We ran DFT-r2SCAN on Li$_5$Cr$_2$H$_{13}$ in #1 and found that its magnetic moment is 0.00 Bohr magnetons per atom.
We ran r²SCAN+rVV10 on RbSnSb in #44 and found that its magnetic moment is 0.00 Bohr magnetons per atom.
We ran DFT-PBE on B31 MnP and found that its magnetic moment is 0.69 Bohr magnetons per atom. Experimentally, it has a saturation moment per atom of 0.645 μB (0 K).
When AlCrO3 in R32 is calculated with r²SCAN+U, the magnetic moment is 0.00 Bohr magnetons per atom.
When LiBH$_4$ in #137 is calculated with r²SCAN+rVV10, the magnetic moment is 0.00 Bohr magnetons per atom.
We ran r²SCAN+rVV10 on Si$_2$O$_3$ClF in #31 and found that its magnetic moment is 0.00 Bohr magnetons per atom.
When NaMnS2 in C2/m is calculated with DFT-r2SCAN, the magnetic moment is 0.00 Bohr magnetons per atom.
When Nb in P6/mmm is calculated with DFT-PBE, the magnetic moment is 0.00 Bohr magnetons per atom.
When cubic Li$_2$S is calculated with r²SCANh, the magnetic moment is 0.00 Bohr magnetons per atom.
We ran r²SCAN+U on K$_2$CrReO$_6$ in #225 and found that its magnetic moment is 0.00 Bohr magnetons per atom.
When perovskite NaSbO3 in Pnma is calculated with r²SCAN+rVV10, the magnetic moment is 0.00 Bohr magnetons per atom.
We ran r²SCANh on CaCuO$_2$Br in #107 and found that its magnetic moment is 0.00 Bohr magnetons per atom.
When CoV2O6 in C2/c is calculated with r²SCAN+U (remark: the magnetic order is undecided), the magnetic moment is 0.33 Bohr magnetons per atom. As measured, CoV2O6 (P-1) has a saturation moment per atom of 0.3222 μB (powder, in a saturating field, 2 K, magnetisation isotherm).
We ran r²SCAN+U on Ba$_2$Cr(BO$_3$)$_2$ in #12 and found that its magnetic moment is 0.00 Bohr magnetons per atom.
When CsTaN2Br6 in R3m is calculated with r²SCAN+rVV10, the magnetic moment is 0.00 Bohr magnetons per atom.
We ran DFT-PBE on hexagonal BaI$_2$ and found that its magnetic moment is 0.00 Bohr magnetons per atom.
When VCr$_2$B$_2$ in #136 is calculated with DFT-r2SCAN, the magnetic moment is 0.00 Bohr magnetons per atom.
When WCs$_2$Br$_6$ in Fm-3m, no. 225 is calculated with r²SCAN+rVV10, the magnetic moment is 0.00 Bohr magnetons per atom.
When Ba$_2$InReO$_6$ in #225 is calculated with DFT-r2SCAN, the magnetic moment is 0.20 Bohr magnetons per atom.
We ran PBE0 on RbAlW$_2$O$_8$ in #2 and found that its magnetic moment is 0.00 Bohr magnetons per atom.
When Mg(O$_2$)$_2$ in #139 is calculated with r²SCAN+rVV10 (remark: the magnetic order is undecided), the magnetic moment is 0.00 Bohr magnetons per atom.
When TiTaN in #157 is calculated with DFT-r2SCAN, the magnetic moment is 0.00 Bohr magnetons per atom.
When orthorhombic CsAgCl$_2$ is calculated with r²SCAN+rVV10, the magnetic moment is 0.00 Bohr magnetons per atom.
When Ag2Hf(BO3)2 in C2/m is calculated with r²SCAN+rVV10, the magnetic moment is 0.00 Bohr magnetons per atom.
When Sr$_3$ThAs$_2$Te$_2$ in #166 is calculated with r²SCAN+rVV10, the magnetic moment is 0.00 Bohr magnetons per atom.
When YGa in #141 is calculated with DFT-r2SCAN, the magnetic moment is 0.12 Bohr magnetons per atom.
We ran DFT-r2SCAN on B2 TiRe and found that its magnetic moment is 0.00 Bohr magnetons per atom.
When Na$_3$AgO$_2$ in #72 is calculated with DFT-PBE, the magnetic moment is 0.00 Bohr magnetons per atom.
We ran DFT-PBE on MgH$_2$P$_2$O$_5$ in #80 and found that its magnetic moment is 0.00 Bohr magnetons per atom.
We ran r²SCAN+rVV10 on Ca2Bi in I4/mmm and found that its magnetic moment is 0.00 Bohr magnetons per atom.
When TbMnWO$_6$ in #4 is calculated with r²SCAN+U (remark: 4f moments left out), the magnetic moment is 0.00 Bohr magnetons per atom.
We ran DFT-r2SCAN on NiThTe$_3$ in #63 and found that its magnetic moment is 0.00 Bohr magnetons per atom.